Computed values

Measurements on CsPbBr3 (Pnma) find a Young's modulus of 15.8 GPa.
Task: estimate the r²SCAN+rVV10 result for orthorhombic CsPbBr3 (Pnma).
Answer: isotropic shear modulus 7.11 GPa, isotropic Young's modulus 19.0 GPa, isotropic Poisson's ratio 0.336, elastic constant C11 31.9 GPa, elastic constant C12 13.8 GPa and elastic constant C13 18.7 GPa

Experiment gives MoSe2 (P63/mmc) a C11 of 191 GPa (single crystal, micro-Brillouin light scattering) and a C12 of 49 GPa (single crystal, micro-Brillouin light scattering).
Task: estimate the HSEsol result for 2H-MoSe2 (P63/mmc).
Answer: isotropic shear modulus 31.9 GPa, isotropic Young's modulus 75.6 GPa, isotropic Poisson's ratio 0.186, elastic constant C11 200 GPa, elastic constant C12 45.6 GPa and elastic constant C13 5.8 GPa

As measured, FeAl2O4 (Fd-3m) has a shear modulus of 84.5 GPa (single crystal, MHz ultrasonics), a Poisson's ratio of 0.324 (spinel, 298 K, Hill average from single-crystal constants, ultrasonic pulse), a C11 of 266 GPa (hercynite, spinel, single crystal, 298 K) and a C12 of 182.5 GPa (single crystal, MHz ultrasonics).
Task: estimate the PBEsol result for hercynite (FeAl2O4).
Answer: isotropic shear modulus 76.4 GPa, isotropic Young's modulus 203 GPa, isotropic Poisson's ratio 0.329, elastic constant C11 262 GPa, elastic constant C12 166 GPa and elastic constant C13 166 GPa

Q: What does HSE06+D3 give for rhombohedral RbTi2(PO4)3 (#167)?
A: The isotropic shear modulus is 64.5 GPa, the isotropic Young's modulus is 167 GPa, the isotropic Poisson's ratio is 0.293, the elastic constant C11 is 186 GPa, the elastic constant C12 is 77.5 GPa and the elastic constant C13 is 117 GPa.

Q: What does MS2 give for cyanospinel K2Zn(CN)4?
A: The isotropic shear modulus is 4.46 GPa, the isotropic Young's modulus is 12.4 GPa, the isotropic Poisson's ratio is 0.388, the elastic constant C11 is 26.0 GPa, the elastic constant C12 is 14.6 GPa and the elastic constant C13 is 14.6 GPa.

Experiment gives ZrC (Fm-3m) a shear modulus of 166 GPa (isotropic average), a Young's modulus of 407 GPa (single crystal), a Poisson's ratio of 0.191, a C11 of 472 GPa (single crystal, 298 K, carbon-deficient, ZrC0.89 to ZrC0.94) and a C12 of 98.7 GPa (single crystal, 298 K, carbon-deficient, ZrC0.89 to ZrC0.94).
Q: What does LAK give for rock-salt ZrC (Fm-3m)?
A: The isotropic shear modulus is 170 GPa, the isotropic Young's modulus is 407 GPa, the isotropic Poisson's ratio is 0.197, the elastic constant C11 is 460 GPa, the elastic constant C12 is 106 GPa and the elastic constant C13 is 106 GPa.

Experimentally, ZrMo2 (Fd-3m) has a shear modulus of 66.1 GPa (longitudinal and transverse sound velocities).
Q: What does r²SCANh give for C15 ZrMo2 (Fd-3m)?
A: The isotropic shear modulus is 64.8 GPa, the isotropic Young's modulus is 176 GPa, the isotropic Poisson's ratio is 0.356, the elastic constant C11 is 277 GPa, the elastic constant C12 is 167 GPa and the elastic constant C13 is 167 GPa.

In the lab, PbS (Fm-3m) shows a shear modulus of 33 GPa (cubic, polycrystal, 293 K), a Young's modulus of 84 GPa (cubic, 293 K, polycrystal average from single-crystal data), a Poisson's ratio of 0.28 (rock salt, ultrasonic sound velocity), a C11 of 127 GPa (rock salt, 300 K) and a C12 of 29.8 GPa (cubic).
Q: What does vdW-DF3-opt2 give for B1 PbS?
A: The isotropic shear modulus is 32.0 GPa, the isotropic Young's modulus is 80.9 GPa, the isotropic Poisson's ratio is 0.266, the elastic constant C11 is 143 GPa, the elastic constant C12 is 14.9 GPa and the elastic constant C13 is 14.9 GPa.

Task: estimate the HSE06+D3 result for skutterudite RhAs3.
Answer: isotropic shear modulus 92.9 GPa, isotropic Young's modulus 231 GPa, isotropic Poisson's ratio 0.242, elastic constant C11 284 GPa, elastic constant C12 82.0 GPa and elastic constant C13 82.0 GPa

As measured, KZnF3 (Pm-3m) has a shear modulus of 39.2 GPa (perovskite, 295 K, Hill average of measured single-crystal constants, ultrasonic pulse), a Poisson's ratio of 0.289 (perovskite, 295 K, Hill average of measured single-crystal constants, ultrasonic pulse), a C11 of 134.5 GPa and a C12 of 52.7 GPa.
Task: estimate the RPBE result for perovskite KZnF3.
Answer: isotropic shear modulus 29.1 GPa, isotropic Young's modulus 75.0 GPa, isotropic Poisson's ratio 0.288, elastic constant C11 94.6 GPa, elastic constant C12 41.1 GPa and elastic constant C13 41.1 GPa

Experiment gives TlCl (Pm-3m) a shear modulus of 9 GPa, a Young's modulus of 24 GPa, a Poisson's ratio of 0.33, a C11 of 40.3 GPa (single crystal) and a C12 of 15.3 GPa (single crystal).
Task: estimate the PBE result for cubic thallium chloride (TlCl) (#221).
Answer: isotropic shear modulus 7.77 GPa, isotropic Young's modulus 20.9 GPa, isotropic Poisson's ratio 0.343, elastic constant C11 40.0 GPa, elastic constant C12 13.2 GPa and elastic constant C13 13.2 GPa

When MnF2 (P42/mnm) is measured, the shear modulus is 30.84 GPa (rutile, 298 K, Hill average from single-crystal elastic constants, resonance), the Poisson's ratio is 0.346 (rutile, 298 K, Hill average from single-crystal elastic constants, ultrasonic pulse), the C11 is 105 GPa (single crystal, 200 K, ultrasonic velocity), the C12 is 79.5 GPa (rutile, single crystal, 300 K, ultrasonic velocity) and the C13 is 70.9 GPa (295 K, average of earlier room-temperature measurements).
Q: What does vdW-DF2 give for rutile-type MnF2?
A: The isotropic shear modulus is 25.8 GPa, the isotropic Young's modulus is 70.3 GPa, the isotropic Poisson's ratio is 0.361, the elastic constant C11 is 95.8 GPa, the elastic constant C12 is 78.3 GPa and the elastic constant C13 is 67.7 GPa.

Task: estimate the r²SCAN+rVV10 result for zircon-type BiVO4.
Answer: isotropic shear modulus 37.4 GPa, isotropic Young's modulus 102 GPa, isotropic Poisson's ratio 0.369, elastic constant C11 218 GPa, elastic constant C12 48.3 GPa and elastic constant C13 93.5 GPa

In experiments on ZrNiSn (F-43m), the shear modulus is 75.1 GPa (half-Heusler, isotropic polycrystal, printed as c44, RUS), the Young's modulus is 241.1 GPa (half-Heusler, polycrystal, hot-pressed, nanoindentation) and the Poisson's ratio is 0.262 (half-Heusler, polycrystal, PECS sintered).
Q: What does r2SCAN give for half-Heusler ZrNiSn (F-43m)?
A: The isotropic shear modulus is 81.0 GPa, the isotropic Young's modulus is 202 GPa, the isotropic Poisson's ratio is 0.245, the elastic constant C11 is 257 GPa, the elastic constant C12 is 69.5 GPa and the elastic constant C13 is 69.5 GPa.

Experimentally, La2Zr2O7 (Fd-3m) has a shear modulus of 94.2 GPa (pyrochlore, ceramic, 298 K, fully dense value, ultrasonic pulse-echo), a Young's modulus of 238.8 GPa (pyrochlore, ceramic, 298 K, fully dense value, ultrasonic pulse-echo) and a Poisson's ratio of 0.28.
Q: What does BLYP give for La2Zr2O7 pyrochlore?
A: The isotropic shear modulus is 80.5 GPa, the isotropic Young's modulus is 205 GPa, the isotropic Poisson's ratio is 0.271, the elastic constant C11 is 254 GPa, the elastic constant C12 is 95.9 GPa and the elastic constant C13 is 95.9 GPa.

In the lab, Ca3Fe2Si3O12 (Ia-3d) shows a shear modulus of 90 GPa (andradite garnet), a C11 of 289 GPa (andradite, garnet, single crystal, 298 K, 96 mol% andradite) and a C12 of 92 GPa (andradite, garnet, single crystal, 298 K, 96 mol% andradite).
Q: What does vdW-DF2 give for Ca3Fe2Si3O12 garnet?
A: The isotropic shear modulus is 73.5 GPa, the isotropic Young's modulus is 186 GPa, the isotropic Poisson's ratio is 0.263, the elastic constant C11 is 236 GPa, the elastic constant C12 is 78.7 GPa and the elastic constant C13 is 78.7 GPa.

Experimentally, ZrW2O8 (P213) has a C11 of 161.8 GPa (0 K, resonant ultrasound) and a C12 of 75.5 GPa (0 K, resonant ultrasound).
Q: What does r2SCAN give for ZrW2O8 (P213)?
A: The isotropic shear modulus is 32.3 GPa, the isotropic Young's modulus is 87.5 GPa, the isotropic Poisson's ratio is 0.353, the elastic constant C11 is 155 GPa, the elastic constant C12 is 72.0 GPa and the elastic constant C13 is 72.0 GPa.

Measurements on NiSi (Pnma) find a Young's modulus of 132 GPa (average in polycrystalline thin film).
Task: estimate the r2SCAN result for MnP-type NiSi.
Answer: isotropic shear modulus 92.0 GPa, isotropic Young's modulus 236 GPa, isotropic Poisson's ratio 0.283, elastic constant C11 299 GPa, elastic constant C12 175 GPa and elastic constant C13 97.1 GPa

In experiments on AgGaS2 (I-42d), the shear modulus is 19 GPa, the Young's modulus is 52 GPa, the Poisson's ratio is 0.37, the C11 is 86.5 GPa (chalcopyrite), the C12 is 58.4 GPa (tetragonal, single crystal, 298 K) and the C13 is 59.2 GPa (tetragonal, single crystal, 298 K).
Task: estimate the SCAN result for tetragonal AgGaS2.
Answer: isotropic shear modulus 20.1 GPa, isotropic Young's modulus 54.9 GPa, isotropic Poisson's ratio 0.369, elastic constant C11 90.3 GPa, elastic constant C12 63.2 GPa and elastic constant C13 60.6 GPa

Task: estimate the r²SCANh result for eulytite (Bi4Si3O12).
Answer: isotropic shear modulus 56.8 GPa, isotropic Young's modulus 132 GPa, isotropic Poisson's ratio 0.161, elastic constant C11 144 GPa, elastic constant C12 25.0 GPa and elastic constant C13 25.0 GPa

Measurements on CuBr (F-43m) find a C11 of 43.5 GPa and a C12 of 34.9 GPa.
Task: estimate the vdW-DF-cx result for zinc-blende CuBr.
Answer: isotropic shear modulus 10.5 GPa, isotropic Young's modulus 29.4 GPa, isotropic Poisson's ratio 0.405, elastic constant C11 58.6 GPa, elastic constant C12 47.8 GPa and elastic constant C13 47.8 GPa

Measurements on Ti2CS (P63/mmc) find a shear modulus of 128 GPa (hexagonal MAX phase, polycrystal, 298 K, sound velocities), a Young's modulus of 290 GPa (211 MAX phase) and a Poisson's ratio of 0.16 (211 MAX phase).
Task: estimate the r²SCAN+rVV10 result for hexagonal Ti2CS (#194).
Answer: isotropic shear modulus 144 GPa, isotropic Young's modulus 346 GPa, isotropic Poisson's ratio 0.202, elastic constant C11 358 GPa, elastic constant C12 104 GPa and elastic constant C13 108 GPa

Task: estimate the vdW-DF2 result for Ni3V2O8 (Cmce).
Answer: isotropic shear modulus 58.6 GPa, isotropic Young's modulus 151 GPa, isotropic Poisson's ratio 0.287, elastic constant C11 185 GPa, elastic constant C12 73.4 GPa and elastic constant C13 79.7 GPa

Q: What does optB88-vdW give for orthorhombic barium ruthenium oxide (Ba4Ru3O10) (#64)?
A: The isotropic shear modulus is 45.6 GPa, the isotropic Young's modulus is 120 GPa, the isotropic Poisson's ratio is 0.314, the elastic constant C11 is 177 GPa, the elastic constant C12 is 75.2 GPa and the elastic constant C13 is 69.5 GPa.